First-principles data

Compound & Symmetry & System & Theory & Volume per atom [Å³/atom] & experiment \\
\hline
Pd3Ni3GeSi5 & P4mm & uniaxial strain ε = -1.2% along [110] & GGA-PBEsol & 12.8 & - \\
AgCuZnSiS4 & I-4 & - & r²SCAN & 19.3 & - \\
cobalt germanide Co4Ge & C2/c & FM & r²SCAN & 11.3 & - \\
chalcopyrite lithium indium disulfide & - & - & r²SCAN & 22.8 & LiInS2 (Pna21): volume 22.43 Å³/atom (diffraction) \\
RhNiCu3Al5 & P4mm & - & r²SCAN+rVV10 & 12.7 & - \\
cobalt nickel silicide CoNi3Si8 & Cmmm & biaxial ε∥ = +0.75%, (010) plane & vdW-DF & 14.1 & - \\
Ti-Fe-Ag compound Ti8Fe3Ag & P4/mmm & - & PET-OMat-S (machine-learned potential) & 15.0 & - \\
CSe2 (carbon diselenide) & P-3m1 & - & optB88-vdW & 17.9 & - \\
Pd-Ni-Cu-In compound PdNi2Cu2In & P3m1 & - & r²SCAN & 13.2 & - \\
Ti-V-Cr compound TiV4Cr & F-43m & - & OFR2 & 13.6 & - \\
HgSiSe & P3m1 & at 3 GPa & MS-PBEl & 21.1 & - \\
Mg4Hg2SeTe5 & Cm & - & r²SCAN & 33.1 & - \\